Calculated properties

Task: estimate the PET-OMat-S (machine-learned potential) result for Se1 Sn3 Te2 (P3̄m1, #164).
Answer: mean atomic volume 31.1 Å^3/atom

Q: What does DFT-LDA give for a neutral O vacancy defect (Vac_O) in thorium oxide selenide (P4/nmm, #129) (24-atom supercell, referenced to the pure elements) (remark: doubtful: it includes the strain energy of another functional's geometry)?
A: The ΔEf is 6.70 eV.

Task: estimate the PBE0@PBE result for the (010) surface plane of Al3 Ga1 P4 (Cm, #8) (3.9 Å thick layer).
Answer: ionization potential 6.80 eV

Task: estimate the DFT (PBEsol) result for the (101) surface plane of tetragonal diplatinum silicide (9.9 Å thick layer).
Answer: DOS near EF (about ±0.2 eV) 0.307 states/eV per atom

Q: What does DFT (PBEsol) give for the (110) surface plane of In1 Ti1 (P4/mmm, #123) (10.5 Å thick layer)?
A: The nearest-neighbor distance averaged over all atoms is 2.901 Å, the slab thickness between the outermost nuclei is 8.660 Å and the minimum distance between any two atoms is 2.850 Å.

Task: estimate the PBE+D3(BJ) result for In-site Cd (Cd_In) (site 2 of 3) in Ga1 In3 Te4 (P3m1, #156) (8.33% Cd doping) (remark: doubtful).
Answer: total spin moment ms of the cell 0.388 Bohr magnetons and maximum local spin moment 0.013 Bohr magnetons

Q: What does DFT-LDA give for CaF2-type nickel disilicide?
A: The formation enthalpy is -0.46 eV atom⁻¹.
As measured, NiSi2 (Fm-3m) has a formation enthalpy of -94.2 kJ/mol (298 K).

Q: What does DFT-LDA give for Hf2 S1 Se3 (Pm, #6) (remark: doubtful: it includes the strain energy of another functional's geometry)?
A: The formation enthalpy is -1.41 eV atom⁻¹.

Task: estimate the PET-OMat-S (machine-learned potential) result for HfZrTi2Si4Ge4 (P2).
Answer: K0 118 GPa

Task: estimate the LAK result for a neutral Al vacancy defect (Vac_Al) in Al1 B1 P2 (R3m, #160) (28-atom supercell).
Answer: total spin moment ms of the cell 1 Bohr magnetons and maximum local spin moment 0.129 Bohr magnetons

Q: What does DFT (r2SCAN) give for the (001) surface plane of Co2 Fe1 (Cmcm, #63) (10.2 Å thick layer) (remark: doubtful: it includes the strain energy of another functional's geometry)?
A: The specific surface energy is 2.07 J m⁻².

Task: estimate the DFT (PBEsol) result for a neutral Ge vacancy defect (Vac_Ge) in full-Heusler FeCo₂Ge (32-atom supercell, referenced to the pure elements).
Answer: ΔEf 1.96 eV

Q: What does DFT (PBE) give for a neutral Ga vacancy in AlGaN2 (R-3m) (28-atom cell, from the pure elements)?
A: The ΔEf is 4.20 eV.

Task: estimate the DFT (PBEsol) result for Ta substituting for Ge in Hf2GeSiO8 (I-4m2) (1 in 4).
Answer: total spin moment ms of the cell 1 Bohr magnetons

Task: estimate the PET-OMAD-S (machine-learned potential) result for neutral antisite As on the Ca sublattice (As_Ca) in Al2 As1 Ca1 In1 (P3m1, #156) (30-atom supercell, referenced to the pure elements).
Answer: ΔEf 2.41 eV

Task: estimate the DFT (r2SCAN) result for a neutral Ni vacancy defect (Vac_Ni) in CrB-type nickel monoboride (supercell of 24 atoms, under boron-rich conditions).
Answer: ΔEf 1.20 eV

Q: What does SevenNet-l3i5+D3(BJ) (machine-learned potential) give for ZrCl4 (P2/c)?
A: The mean atomic volume is 27.7 Å^3/atom.
Measurements on ZrCl4 (P2/c) find a volume of 27.82 Å³/atom (diffraction).

Task: estimate the PET-OMAD-S (machine-learned potential) result for Br2 Cu1 Li1 (Pmn2₁, #31).
Answer: mean atomic volume 23.0 Å^3/atom

Task: estimate the MACE-MPA-0 (machine-learned potential) result for Ga1 In2 N6 Sc3 (Cm, #8).
Answer: elastic Debye temperature θD 431.5 K

Q: What does GFN1-xTB (tight binding) give for indium monophosphide?
A: The longitudinal wave speed cL in a polycrystal is 4.748 km s⁻¹, the speed of sound (shear waves, polycrystal) is 2.379 km s⁻¹ and the elastic Debye temperature θD is 265.9 K.
Experimentally, it has a longitudinal speed of sound of 5.16 km/s, a transverse speed of sound of 3.1 km/s (zincblende, 300 K) and a Debye temperature of 420 K.

Q: What does PET-OMat-S (machine-learned potential) give for Cu1 In1 S1 Se1 (Cc, #9) (remark: without LO-TO splitting)?
A: The ω_max(Γ) is 285 1/cm.

Q: What does DFT (r2SCAN) give for a 2D sheet of hafnium(IV) oxide (P3̄m1, #164) (1L nanosheet)?
A: The calculated smallest direct gap is 5.657 eV.
Experiment gives bulk HfO2 (monoclinic, P21/c) a smallest direct gap of 5.61 eV (powder, 300 K, diffuse reflectance).

Task: estimate the DFT (PBE) result for a neutral Ge self-interstitial (Geᵢ) in Ge1 Si7 (R3, #146) (32-atom supercell).
Answer: DOS near EF (about ±0.4 eV) 0.228 states/eV per atom

Task: estimate the DFT (PBE) result for a (100)-oriented film of Mo1 Si4 W1 (t_film ≈ 8 Å, surface ∥ parent {001}_tet).
Answer: workfunction 4.47 eV

Task: estimate the CHGNet 0.3.0 (machine-learned potential) result for the (112̄0) surface plane of Ni1 Ru1 (R3̄m, #166) (7.8 Å thick layer).
Answer: specific surface energy 1.81 J m⁻²

Q: What does DFT (r2SCAN) give for a 2D sheet of Cu1 O2 Sn1 (P4mm, #99) (number of layers: 4) (remark: doubtful: the k-mesh, or the interpolation on it, may be too coarse)?
A: The workfunction is 5.10 eV.

Task: estimate the PBE+D3(BJ) result for a 2D sheet of Se3 Te1 Ti1 Zr1 (Pm, #6) (number of layers: 2).
Answer: nearest-neighbor distance averaged over all atoms 2.622 Å, vertical distance between the top and bottom atoms 9.724 Å and avg. interlayer spacing 6.208 Å

Q: What does DFT (PBE) give for Cl1 F1 Na2 (P4/mmm, #123)?
A: The density ρ is 2.228 g cm⁻³, the nearest-neighbor distance averaged over all atoms is 2.640 Å, the mean interatomic distance between fluorine and its 6 nearest neighbouring atoms is 2.655 Å and the mean interatomic distance between chlorine and its 6 nearest neighbouring atoms is 2.655 Å.

Q: What does MACE-MPA-0+D3(BJ) (machine-learned potential) give for a 2D sheet of Sc4 Se3 Te3 (P2/m, #10) (number of layers: 2)?
A: The cleaving energy is 0.41 J m⁻².

Q: What does BLYP give for Fe1 Mn1 Ni1 (P3m1, #156)?
A: The mean atomic volume is 11.1 Å^3/atom.

Q: What does DFT (r2SCAN) give for Cd3HgSe4 (Pc)?
A: The calculated Eg is 0.59 eV.

Q: What does DFT (PBEsol) give for Co1 Mn2 Ni1 P2 (P2₁/m, #11)?
A: The DOS near EF (about ±0.4 eV) is 0.584 states/eV per atom, the spin polarization around the Fermi energy is -40.96 % and the maximum local spin moment is 2.365 Bohr magnetons.